Crystal	Symmetry	Case	Method	Result	experiment
Al3AsSb2	P3m1	-	r2SCAN meta-GGA	formation energy -0.3 eV/atom	-
ordered Sn0.25Ge0.75	C2/m	-	DFT-LDA	density of states within about 0.4 eV of the Fermi level 0.074 states/eV per atom	-
gallium aluminum nitride Ga2AlN3	P3m1	-0.8% biaxial strain parallel to (10-10)	DFT (PBEsol)	lattice constant c 15.24 Å; density 5.272 g/cm³; mean distance to the nearest neighbour 1.912 Å; shortest distance from N to its first shell of neighbours 1.887 Å; longest distance from N to its first shell of neighbours 1.951 Å; strain normal to the (10-10) plane 0.518 %	-
rock-salt ScSb	-	-	RPBE	density of states within about 0.2 eV of the Fermi level 0.178 states/eV per atom; mean Fermi velocity 6.354 10⁵ m/s	-
ordered ZnS0.5Se0.5	P3m1	(0001) in-plane biaxial strain of +3%, no out-of-plane cell relaxation	DFT (PBE)	calculated band gap 1.2 eV	-
α-Ti2O3	-	-	DFT (PBE)	volume 11 Å³/atom	volume 10.44 Å³/atom (diffraction)
intermetallic CaCd	Pm-3m	using the SrCd cell parameters	DFT-LDA	calculated band gap 0.0 eV	-
intermetallic K4Eu2SnBi4	Cm	-	PBE+U	lattice constant a 19.78 Å; lattice constant b 11.44 Å; lattice constant c 8.099 Å; β of the conventional cell 91.90 °	-
ordered Si0.5Ge0.5O2	P21	-	B3LYP	calculated smallest direct gap 6.679 eV	-
Fe2P-type Pd2Ge	-	(10-10) in-plane biaxial strain of +4.5%, no out-of-plane cell relaxation	DFT (PBEsol)	density of states within about 0.2 eV of the Fermi level 0.267 states/eV per atom; energy relative to the unstrained cell 60.39 meV/atom; mean in-plane stress, positive in tension 12.72 GPa	-
Cd2MgSSe2	I-4m2	-	DFT (PBE)	bulk modulus 47 GPa	-
SnGe2CO8	Cmm2	-	DFT (PBEsol)	formation energy -1.2 eV/atom	-
magnesium aluminum niobium sulfide Mg2AlNbS6	R3	-	DFT (PBE)	electron effective mass 0.76 m_e	-
ordered Sn0.5Si0.5O2	Pc	under uniaxial strain of +3% in the [010] direction	DFT (PBEsol)	lattice constant a 5.221 Å; lattice constant b 5.485 Å; lattice constant c 9.042 Å; density 3.311 g/cm³; mean distance to the nearest neighbour 1.686 Å; shortest distance from Sn to its first shell of neighbours 1.940 Å	-
intermetallic LiMgPt4	P-6	+3.6% biaxial strain parallel to (0001)	PW91	calculated band gap 0.0 eV	-
ordered W0.25Mo0.75S2	Pm	-	DFT-LDA	volume 17 Å³/atom	-